Simulation summary

Se₂SnZn (space group Cm) / DFT (r2SCAN) / calculated smallest direct gap 1.807 eV
GaIn₂N₃ (space group P3̄m1), -1.5% [0001] uniaxial strain / hybrid DFT (HSE06) / calculated smallest direct gap 1.821 eV
BaBr₅SbSr₃ (space group Imm2), under biaxial strain of -1.6% in the (010) plane / DSH / calculated smallest direct gap 2.828 eV
LaN₂Sc (space group P3m1) / M06 / calculated smallest direct gap 1.757 eV
Ge₂P₂Te₅ (space group P3̄m1) / DFT (LDA) (remark: doubtful: the gap is so narrow that the bands may be crossed or inverted) / calculated smallest direct gap 0.218 eV
wurtzite indium monophosphide, under biaxial strain of -1.6% in the (112̄0) plane / DSH / calculated smallest direct gap 1.530 eV [measured: InP (P63mc): band gap = 1.42 eV (nanostructure, 300 K, photoluminescence)]
AlBeGaTe₄ (space group I4̄), under biaxial strain of +0.8% in the (001) plane / GW (G₀W₀@PBEsol) / calculated smallest direct gap 2.438 eV
HgPb₂S₂Se (space group P3̄m1) / DFT-PBEsol / calculated smallest direct gap 0.592 eV
Cl₂FLu (space group C2/c), under an applied pressure of 16 GPa / DFT (r2SCAN) / calculated smallest direct gap 5.346 eV
reidite-type hafnium(IV) silicate, +2.4% (110) biaxial strain, out-of-plane dimension fixed / OFR2 / calculated smallest direct gap 4.949 eV
α-gallium monotelluride, +4.5% [010] uniaxial strain / TM / calculated smallest direct gap 0.799 eV [measured: unstrained GaTe (layered, C2/m): band gap = 1.8 eV (0 K)]
zinc silicon diphosphide (space group Pna2₁) / hybrid DFT (HSE06) / calculated smallest direct gap 2.235 eV [measured: ZnSiP2 (I-42d): smallest direct gap = 2.96 eV (300 K, electroreflectance)]
perovskite potassium zinc trifluoride, under an applied pressure of 15 GPa / TPSS / calculated smallest direct gap 6.817 eV
Al₄As₃Bi (space group P4̄3m), at the lattice parameters of Ga₄As₃Bi / GW (G₀W₀@r²SCAN) / calculated smallest direct gap 1.132 eV
CsH₂KPt (space group R3m), at the lattice parameters of CsRbPtH₂ / DFT (LDA) / calculated smallest direct gap 2.418 eV
baria (space group P6₃/mmc) / hybrid DFT (HSE06) / calculated smallest direct gap 3.419 eV [measured: BaO (NaCl type, Fm-3m): smallest direct gap = 3.98 eV (single crystal, 2 K, direct gap at X point)]
I₂Lu₂Pb (space group R3̄m), under biaxial strain of -0.75% in the (0001) plane / HSE06+D3(BJ) / calculated smallest direct gap 0.986 eV / energy relative to the unstrained cell 0.966 meV/atom / mean in-plane stress, positive in tension -0.613 GPa
F₂Lu₂OSe (space group R3̄m), under biaxial strain of -2% in the (112̄0) plane / HSE12+SOC / calculated smallest direct gap 4.114 eV
Al₃AsSb₂ (space group Imm2), under an applied pressure of 6 GPa / hybrid DFT (HSE06) / calculated smallest direct gap 1.602 eV
AlN₇Sc₆ (space group Immm), under biaxial strain of +0.8% in the (001) plane / DFT (r2SCAN) / calculated smallest direct gap 0.875 eV
AsBiCa₂K₂ (space group P4mm) / DFT-PBEsol / calculated smallest direct gap 1.072 eV
As₄BGa₂In (space group R3m) / HISS (remark: doubtful) / calculated smallest direct gap 0.397 eV
CuS₃SrY (space group Cmcm) / HSEsol / calculated smallest direct gap 2.416 eV
yttrium(III) nitride (space group P6₃/mmc), shear strain of +1.5% between the [11̄00] and [112̄0] directions / hybrid DFT (HSE06) / calculated smallest direct gap 1.977 eV [measured: unstrained YN (Fm-3m): smallest direct gap = 1.45 eV (powder, optical absorption edge)]
Be2Zn5S5Te2 (space group R3m) / hybrid DFT (HSE06) / calculated smallest direct gap 1.247 eV / hole mass (harmonic mean over directions) 0.320 m_e
ScGaN2 (space group R-3m), -1% uniaxial strain along [0001] / TM / calculated smallest direct gap 2.889 eV
As₂Cd₃PRbZn (space group Pmm2) / hybrid DFT (HSE06) / calculated smallest direct gap 0.832 eV / hole mass (harmonic mean over directions) 0.297 m_e
Hf₂KO₆Sc (space group Imm2) / hybrid DFT (HSE06) / calculated smallest direct gap 5.750 eV / hole mass (harmonic mean over directions) 1.107 m_e
cotunnite hafnium dioxide, under biaxial strain of +2.4% in the (001) plane / RS-DDH / calculated smallest direct gap 5.215 eV [measured: unstrained HfO2 (monoclinic, P21/c): smallest direct gap = 5.61 eV (powder, 300 K, diffuse reflectance)]
ordered MoS₁.₅Se₀.₅ (space group Pm) / HSE06+D3(BJ) / calculated smallest direct gap 2.047 eV
Sb4Se4BrCl3 (space group P3m1), -3.6% uniaxial strain along [1-100], other dimensions held / r²SCAN0 / calculated smallest direct gap 2.191 eV
MgNa₂Se₄Zr (space group P2/m), under biaxial strain of +0.5% in the (010) plane / rSCAN / calculated smallest direct gap 0.995 eV